Computed values

RbAgI4 in C2/m / r2SCAN+rVV10 shifted to the HSE06 gap / direct absorption at 589 nm: 4.8 per μm
Ba₄MgAg in P4/mmm / r2SCAN / field gradient's asymmetry (Mg): 0.00 / field gradient's asymmetry (Ag): 0.00
MgCo₂Ge in Fm3̄m / r2SCAN (remark: The state that began with all its spins parallel has moments of quite other sizes, and lies 49 meV per spin above this order in r2SCAN, which is far less than in the model. So its spins don't follow the model, and none of these values can be relied on) / Curie Weiss temperature: -782 K
Rb₂AcOsO₆ in Fm3̄m / r2SCAN / Curie Weiss temperature: 138 K
Ca2IrN2 in I4/mmm, 193Ir Mössbauer spectrum / r2SCAN / quadrupole splitting (Ir): -10.66 mm/s / field gradient Vzz (Ir): -69.1 ×10²¹ V/m² / field gradient's asymmetry (Ir): 0.00
Cr₈N in P4₂/mnm / r2SCAN + SOC / magnetic anisotropy constant: 0.16 MJ/m³ / magnetic anisotropy energy: 0.013 meV per magnetic atom
Mn₂FeGaO₆ in P1 / r2SCAN+U / rms displacement along one axis at 298 K (Mn): 0.062 Å / rms displacement along one axis at 298 K (Fe): 0.067 Å / rms displacement along one axis at 298 K (Ga): 0.066 Å / rms displacement along one axis at 298 K (O): 0.073 Å
Ruddlesden-Popper Sr₂TiO₄ / GW (G0W0 from r2SCAN) / computed band gap: 3.8 eV [expt.: band gap 3.52 eV (powder, 295 K, diffuse reflectance)]
CaYCuS3 in Cmcm, holes / HSE06 + SOC / highest power factor over relaxation time (300 K): 8.7 ×10¹⁰ W/(m K² s) / highest power factor over relaxation time (600 K): 26 ×10¹⁰ W/(m K² s) / highest power factor over relaxation time (900 K): 41 ×10¹⁰ W/(m K² s)
HfRh₃B in Pm3̄m, electrons in the conduction band / HSE06 + SOC / Seebeck coefficient at 900 K (doping 1e+18 per cm³): -35 μV/K / Seebeck coefficient at 900 K (doping 1e+19 per cm³): -44 μV/K
MnNb₃O₆ in C2/m / r2SCAN + SOC / magnetic anisotropy constant: 0.065 MJ/m³ / magnetic anisotropy energy: 0.048 meV per magnetic atom
CdGeAsP in I2₁2₁2₁ / r2SCAN / rms displacement along one axis at 298 K (Cd): 0.119 Å / rms displacement along one axis at 298 K (Ge): 0.090 Å / rms displacement along one axis at 298 K (As): 0.095 Å / rms displacement along one axis at 298 K (P): 0.095 Å